First-principles data

1. YScIn2N4 (I-4m2), +4.5% biaxial strain in the (001) plane, other dimensions held: PBEsol elastic strain energy 52.40 meV/atom, average in-plane normal stress (+ tensile, − compressive) 12.96 GPa
2. intermetallic Sc₂IrNi₃ (R3̄m): r2SCAN formation energy from the elements -0.64 eV atom⁻¹
3. MoWS₆ (molybdenum tungsten sulfide) (C2/m): HSE06 polycrystalline transverse sound velocity 3.317 km/s, elastic-constant Debye temperature TD 410.2 K
4. CuGaW₂O₆ (copper gallium tungsten oxide) (R3), (0001) biaxial strain, ε = -0.8%: r2SCAN (remark: without LO-TO splitting) highest optical phonon frequency at Γ 675 1/cm
5. intermetallic Ni₃Pd (Pm3̄m), keeping the Ni₃Fe lattice: HISS (remark: without LO-TO splitting) highest optical phonon frequency at Γ 317 1/cm
6. Cr₂InB₂ (chromium indium boride) (Cmmm): LDA atomic volume 10.3 A^3/atom
7. bcc lithium, uniaxial strain ε = +2.4% along [001]: MEAM (force field) atomic volume 21.5 A^3/atom [experiment: unstrained Li (Im-3m): volume 21.05 Å³/atom (20 K, diffraction)]
8. Cu3Au-type Pt₃Sn: PET-MAD-S 1.6 (machine-learned potential) atomic volume 16.2 A^3/atom [experiment: volume 16.00 Å³/atom (diffraction)]
9. In₅Al₂Sb₇ (indium aluminum antimonide) (I4̄m2): r2SCAN harmonic mean of the directional hole effective masses 0.082 m_0
10. Pb₅Si₂C (P3m1): mBEEF formation energy from the elements 0.61 eV atom⁻¹
11. WC-type niobium nitride, +2.4% [112̄0]/[0001] shear strain: SOGGA calculated band gap Eg 0.00 eV [experiment: unstrained NbN (phase not stated): band gap 0 eV (a metal, no gap)]
12. HgGa₄P₄Se (R3m), (0001) biaxial strain, ε = +1.5%: r2SCAN+D3(BJ) elastic strain energy 5.089 meV/atom, average in-plane normal stress (+ tensile, − compressive) 2.467 GPa
13. LaZnPN (R3m): HSEsol+SOC atomic volume 19.4 A^3/atom
14. intermetallic SrAu₅Zn (I4̄m2): HSE12s+SOC (remark: doubtful) near-Fermi-level density of states (DOS, window half-width ≈ 0.2 eV) 0.359 states/eV per atom
15. intermetallic SrAuSn (P4/nmm): HISS atomic volume 28.4 A^3/atom [experiment: SrAuSn (Pnma): volume 25.91 Å³/atom (diffraction)]
16. YNi₂Si₂ (yttrium nickel silicide) (I4/mmm), (110) biaxial strain, ε = -2%: r2SCAN perpendicular strain ε⊥ along the (110) normal 2.063 %
17. ZrSnPt₃Se₁₀ (zirconium tin platinum selenide) (P3m1), at 6 GPa: LDA near-Fermi-level density of states (DOS, window half-width ≈ 0.4 eV) 0.218 states/eV per atom
18. Au2In (I4/mcm): HSE06 near-Fermi-level density of states (DOS, window half-width ≈ 0.2 eV) 0.242 states/eV per atom
19. VAuAl (P63/mmc): SevenNet-l3i5 (machine-learned potential) (remark: not the ground state) compression modulus 157 GPa
20. AsTaO4 (Cmc21): SevenNet-0+D3(BJ) (machine-learned potential) formation energy from the elements -2.12 eV atom⁻¹
21. Sc₄Al₃N₇ (scandium aluminum nitride) (R3m): PET-OMat-S (machine-learned potential) formation energy from the elements -1.60 eV atom⁻¹
22. Bi3SbS4O4 (Amm2): r2SCAN largest normal-mode wavenumber at the simulation cell's Brillouin-zone center 520.8 1/cm
23. Al₅Si (aluminum silicide) (Cmmm): PBEsol compression modulus 84 GPa
24. intermetallic Li₃Tl (Fm3̄m): HISS near-Fermi-level density of states (DOS, window half-width ≈ 0.2 eV) 0.335 states/eV per atom, average vF 9.937 10⁵ m/s